Computed values

Formula; Space group; Theory; Result; measured
NiZnAl4; I422; GGA-PBEsol; lowest optical phonon at the zone centre (negative if imaginary) 137.3 cm⁻¹; -
orthorhombic In₂GaSb₃; Imm2, No. 44; MACE-MPA-0 (machine-learned potential); lowest optical phonon at the zone centre (negative if imaginary) 48.66 cm⁻¹; -
cubic VNiSi; F-43m, No. 216; PET-OMat-S (machine-learned potential); lowest optical phonon at the zone centre (negative if imaginary) 281.1 cm⁻¹; -
MgSiO3; C2/m; GGA-PBE; "lowest optical phonon at the zone centre (negative if imaginary) 164.2 cm⁻¹; mean electronic relative permittivity 3.189"; MgSiO3 (Pbca): electronic permittivity 2.66 (along c, 60 K, polarised infrared reflectance)
trigonal TiCuAl₃; P3m1, No. 156; GGA-PBEsol; lowest optical phonon at the zone centre (negative if imaginary) 133.3 cm⁻¹; -
Ta2MoCo; Fm-3m; MACE-MPA-0 (machine-learned potential); lowest optical phonon at the zone centre (negative if imaginary) 128.6 cm⁻¹; -
orthorhombic Mn₂Fe₃; Fmmm, No. 69; MEAM (force field); lowest optical phonon at the zone centre (negative if imaginary) 67.75 cm⁻¹; -
tetragonal Pt₂CuAl₆; I4/mmm, No. 139; GGA-PBE; lowest optical phonon at the zone centre (negative if imaginary) 85.21 cm⁻¹; -
rhombohedral CdInAlO₄; R3m, No. 160; MACE-MPA-0 (machine-learned potential); lowest optical phonon at the zone centre (negative if imaginary) 71.96 cm⁻¹; -
tetragonal Pb₃SSeTe; I4mm, No. 107; SevenNet-l3i5 (machine-learned potential); lowest optical phonon at the zone centre (negative if imaginary) -37.00 cm⁻¹; -
rhombohedral LiNbS₃; R3c, No. 161; SevenNet-l3i5 (machine-learned potential); lowest optical phonon at the zone centre (negative if imaginary) 54.35 cm⁻¹; -
Ni2CuAl; Pmm2; PET-OMat-S (machine-learned potential); lowest optical phonon at the zone centre (negative if imaginary) 136.4 cm⁻¹; -
rhombohedral ordered In₀.₈Ga₀.₂Sb; R3m, No. 160; PET-OMAD-S (machine-learned potential); lowest optical phonon at the zone centre (negative if imaginary) 25.86 cm⁻¹; -
trigonal MnFeNi; P3m1, No. 156; GGA-PBEsol; lowest optical phonon at the zone centre (negative if imaginary) 123.2 cm⁻¹; -
orthorhombic Fe₃Co₂; Fmmm, No. 69; PET-OMat-S (machine-learned potential); lowest optical phonon at the zone centre (negative if imaginary) 40.21 cm⁻¹; -
tetragonal PtNiAl₂; I4/mmm, No. 139; SevenNet-0 (machine-learned potential); lowest optical phonon at the zone centre (negative if imaginary) 55.34 cm⁻¹; -